First-principles data

* Cd3ZnS3Se in P3m1: M06-SX computed band gap 1.86 eV
* Y-Pd-Sn compound YPd2Sn in Fm-3m, at 5 GPa: HSEsol volume 18.0 Å³/atom; vs experiment: YPd2Sn (Fm-3m) at ambient pressure: volume = 18.81 Å³/atom (diffraction)
* sodium molybdenum thallium fluoride NaMoTl2F6 in Fm-3m, +2% biaxial strain in the (111) plane: DD-r2SCANH largest spin moment on one atom 2.026 μB
* ordered Ge0.75Si0.25 in Pmma, +3% biaxial strain in the (010) plane: Tersoff (force field) lowest optical phonon at the zone centre (negative if imaginary) 99.10 cm⁻¹
* SiSe2F5 in C2/m: HSE06+D3(BJ) density of states within about 0.4 eV of the Fermi level 0.087 states/eV per atom
* GaAlSTe2 in Cc: MS2 (remark: doubtful: it includes the strain energy of another functional's geometry) energy of formation -0.57 eV/atom
* plutonium(III) chloride in P63/m, +4.5% biaxial strain in the (0001) plane, other dimensions held: SOGGA (remark: doubtful) computed band gap 0.00 eV
* cesium beryllium antimonide Cs4BeSb2 in R-3m, on the lattice of Cs4BeAs2: r²SCAN computed band gap 1.80 eV